D019 Ni3In, +1.5% biaxial strain in the (11-20) plane by GGA-PBEsol -> volume per atom 13 Å³/atom
cobalt titanium nickel nitride CoTiNi2N [P4/mmm, No. 123], on the lattice of CoPtNi2N by HSE (remark: doubtful) -> calculated band gap E_g 0.0 eV
HfBe2 intermetallic [P6/mmm, No. 191] by r²SCAN -> calculated band gap E_g 0.0 eV
ordered Hf0.75Zr0.25C [Pm-3m, No. 221] by r²SCAN -> near-Fermi-level density of states (DOS, window half-width ≈ 0.2 eV) 0.105 states/eV per atom
CuIr3 [Cmmm], -2.4% uniaxial strain along [100] by PET-OMat-S (machine-learned potential) -> lowest zone-center optical phonon frequency (negative if imaginary) 57.72 cm^-1
ordered In0.5Ga0.5Se0.5Te0.5 [P3m1, No. 156], -1.5% biaxial strain in the (0001) plane by r²SCAN+D3(BJ) -> lowest zone-center optical phonon frequency (negative if imaginary) 15.98 cm^-1
V5Os intermetallic [Cmmm, No. 65] by GGA-PBEsol (remark: without LO-TO splitting) -> highest-frequency Γ mode without LO–TO splitting 317 cm^-1
ordered MoSi0.5Ge0.5 [Pmmm, No. 47] by PET-OMAD-S (machine-learned potential) -> volume per atom 15 Å³/atom
stannite Cu2HgSiTe4 [I-42m], +1.6% uniaxial strain along [100] by DFT-LDA (remark: doubtful: differences from other cells or methods may come from unequal k-meshes, smearings or other settings; without LO-TO splitting) -> highest-frequency Γ mode without LO–TO splitting 350 cm^-1
ordered In0.25Al0.75As0.5Sb0.5 [R3m, No. 160] by r²SCAN -> electron effective mass m* 0.11 m0
YFe2GeSi [I4mm, No. 107], -0.75% biaxial strain in the (001) plane by GGA-PBEsol -> net magnetization 0.2 μ_B/atom
Fe7Al2 [P-3m1], at 9 GPa by GGA-PBEsol -> volume per atom 11 Å³/atom
ZrNb4 intermetallic [C2/m, No. 12] by PET-OMat-S (machine-learned potential) -> arithmetic mean of the Voigt and Reuss shear moduli 12.55 GPa, E_Hill 36.55 GPa, isotropic Poisson ratio (VRH) 0.456, longitudinal wave velocity of the polycrystalline aggregate 4.405 km/s, polycrystalline transverse sound velocity 1.249 km/s, Debye temperature derived from elastic moduli 158.6 K
barium scandium oxide Ba3Sc2O6 [I4/mmm, No. 139] by PET-MAD-S 1.6 (machine-learned potential) (remark: without LO-TO splitting) -> highest-frequency Γ mode without LO–TO splitting 630 cm^-1
Mg2ZnSSe2 [P3m1, No. 156] by PET-MAD-S 1.6 (machine-learned potential) (remark: without LO-TO splitting) -> highest-frequency Γ mode without LO–TO splitting 380 cm^-1
GaAl4N2P3 [I-4m2, No. 119] by r²SCAN -> lowest zone-center optical phonon frequency (negative if imaginary) 97.92 cm^-1
PbCdSSe [P3m1, No. 156] by PET-OMAD-S (machine-learned potential) -> lowest zone-center optical phonon frequency (negative if imaginary) 41.85 cm^-1
Ti2SiC [P4/mmm] by WC -> volume per atom 13 Å³/atom
lanthanum nickel telluride La2NiTe [R-3m, No. 166], on the lattice of La2PtTe by r²SCAN -> lowest zone-center optical phonon frequency (negative if imaginary) 54.94 cm^-1
ordered Mg0.5Hg0.5S [Pmc2_1, No. 26] by r²SCAN+D3(BJ)-ATM -> volume per atom 24 Å³/atom
francium sodium selenide FrNaSe [P4/nmm, No. 129] by r²SCAN -> unit-cell parameter a 5.029 Å, cell length c 8.286 Å, density ρ 5.151 g/cm^3, average nearest-neighbor distance 3.239 Å, mean bond length at the Se site for 4-fold coordination 2.960 Å
B19 MoIr [Pmma, No. 51], -3% uniaxial strain along [001] by DFT-LDA (remark: doubtful) -> energy difference ΔE with respect to the unstrained lattice 23.62 meV atom⁻¹
In4N3As [Pmm2, No. 25] by HSE (remark: without LO-TO splitting) -> highest-frequency Γ mode without LO–TO splitting 543 cm^-1
lithium tin oxide Li2SnO3 [Cmc2_1, No. 36] by mTASK -> hole eff. mass (directional harmonic avg.) 1.965 m0
KMgSbCl6 [P312, No. 149] by r²SCAN+D3(BJ)-ATM -> electron effective mass m* 1.38 m0
ordered Ga0.5Al0.5P0.25Sb0.75 [Fmm2, No. 42] by MS2 -> volume per atom 27 Å³/atom
ZrGeO4 [I4_1/amd, No. 141], -0.5% biaxial strain in the (001) plane by GGA-PBEsol -> volume per atom 12 Å³/atom [expt.: unstrained ZrGeO4 (I41/a): volume 10.41 Å³/atom (diffraction)]
GeSO [Cm, No. 8] by r²SCAN+rVV10 -> density ρ 4.310 g/cm^3, average nearest-neighbor distance 2.062 Å, unit-cell parameter a 22.22 Å, unit cell dimension b 3.174 Å, cell length c 5.283 Å, lattice angle β of the conventional cell 93.14 °
Ti3ZrC2As2 [P3m1] by TM (remark: doubtful: it includes the strain energy of another functional's geometry) -> enthalpy of formation -1.0 eV per atom
TiRuNiAl [F-43m] by PET-OMAD-S (machine-learned potential) -> arithmetic mean of the Voigt and Reuss shear moduli 38.07 GPa, E_Hill 107.0 GPa, C11 196.6 GPa, C12 185.2 GPa, C44 101.4 GPa, isotropic Poisson ratio (VRH) 0.406
CaHfIr intermetallic [P4/nmm, No. 129] by GGA-PBEsol -> near-Fermi-level density of states (DOS, window half-width ≈ 0.2 eV) 1.044 states/eV per atom, arithmetic mean of the Voigt and Reuss shear moduli 19.58 GPa, E_Hill 54.05 GPa, C11 121.9 GPa, C12 72.27 GPa, C13 57.59 GPa
ordered In2Se1.5S1.5 [Cm, No. 8] by RS-DDH -> calculated band gap E_g 1.6 eV